Simulation summary

* cuprite (cuprous oxide): PET-MAD-S 1.6 (machine-learned potential) volume 12.7 Å³ per atom; vs experiment: volume = 12.96 Å³/atom (diffraction)
* hexagonal ZrNbN<sub>2</sub> (#187), (0001)-plane biaxial strain: -1%: r2SCAN meta-GGA volume 11.3 Å³ per atom
* Hg3S2Te (P3m1): WC volume 28.3 Å³ per atom
* orthorhombic PtPdAuIn (#25), (001)-plane biaxial strain: -1%: PET-OMat-S (machine-learned potential) volume 17.1 Å³ per atom